Crystal	Symmetry	System	experiment	Theory	Remark	Calculated Eg (direct) [eV]
Ag2PbGeSe4	I-4	-	-	PBEsol	-	0.961
AlP	Pa-3	-	AlP (cubic, F-43m): smallest direct gap 3.6 eV (4.2 K, at Γ point)	PBEsol	-	1.050
anatase HfO2	I41/amd	-1% biaxial strain in the (001) plane	unstrained HfO2 (monoclinic, P21/c): smallest direct gap 5.61 eV (powder, 300 K, diffuse reflectance)	GW (G₀W₀@PBEsol)	-	6.872
orthorhombic NaLaHf2O6	Amm2	-	-	HSE06	-	5.573
trigonal ordered In0.5Ga0.5S0.5Se0.5	P3m1	+3% isotropic strain within the (0001) plane	-	HSE06@PBE	-	0.691
HfSn3O8	Fmm2	at 3 GPa	-	HSE06@PBE	-	4.596
tetragonal LaAlS3	I-4m2	-	-	GW (G₀W₀@PBE)	-	1.701
monoclinic TaVNb2O10	Cm	P = 5 GPa	-	HSE06	doubtful: the cells may differ in a second way, such as a distortion that only some of them made, so their differences needn't come from the stated change	2.542
HfZrTe2Se2	-	sheet, +0.8% biaxial strain in its plane	-	r2SCAN	doubtful: the gap is so narrow that the bands may be crossed or inverted	0.095
HfZrSeS3O2	-	atomically thin sheet	-	HSEsol	-	2.306
K2TeOF4	Cmcm	at 20 GPa	-	HSE06@PBE	-	6.013
rock-salt PbS	-	+1.5% axial strain in the [110] direction	unstrained PbS (rocksalt, Fm-3m): smallest direct gap 0.41 eV (300 K, direct)	PBE	-	0.495
monoclinic ordered PbZr0.6Ti0.4O3	Cm	-	-	PBE0	-	4.527
Rb2PtC2	P-3m1	-	-	r2SCAN	-	1.207
rhombohedral NaBiO3	R-3c	-	-	LAK	-	0.740
Al6P5As	P3m1	+2% biaxial strain in the (0001) plane, other dimensions held	-	PBEsol	-	2.074
tetragonal ordered In0.5Al0.5P	P-4m2	+0.8% axial strain in the [001] direction	In0.5Al0.5P (alloy, F-43m): smallest direct gap 2.69 eV (film, 5 K)	GW (G₀W₀@PBE)	-	2.478
α-Mg3Sb2	-	-	-	r2SCAN0	-	2.772
ZnP4	P41212	+2.4% uniaxial strain along [100]	-	PBE0@PBE	-	2.000
rhombohedral ordered Sc0.4Ga0.4Al0.2N	R3m	-	-	rev-vdW-DF2	-	1.350
trigonal ordered Sc0.5In0.5N	P3m1	-	-	LDA+SOC	-	1.328
ordered GeS0.5Se1.5	-	atomically thin sheet, keeping the Sn2SSe3 lattice	-	HSEsol	-	0.839
tetragonal PbSnO2	P4mm	+2% axial strain in the [001] direction	-	HSE06@PBE	-	2.482
ordered WSe0.5Te1.5	-	atomically thin sheet, +1.5% in-plane uniaxial strain perpendicular to the shortest lattice vector	-	PBEsol	-	1.092
Ag2TaNbO6	P4/m	-	-	HSE06@PBE	-	3.074
tetragonal BaPbZr2O6	P4/mmm	-	-	HSE06@PBE	-	4.927
trigonal MgCd3Zn2S6	P3m1	+2% isotropic strain within the (0001) plane	-	PBE	-	1.429
zinc-blende GaP	F-43m	-	smallest direct gap 2.78 eV (298 K, at zone centre)	PBEsol	-	1.784
tetragonal Cd2ZnS3	I-4m2	+1% axial strain in the [100] direction	-	LDA	-	0.995
NaCl-type LiBr	-	-	band gap 7.6 eV (NaCl structure)	GW (G₀W₀@PBE)	-	7.442
4H-SiC	P63mc	+3.6% biaxial strain in the (0001) plane, other dimensions held	unstrained SiC (cubic, F-43m): smallest direct gap 6.0 eV (300 K)	PBE0@PBE	-	4.864
zinc-blende CdTe	F-43m	-	band gap 1.5 eV (zinc blende)	PBE	-	0.635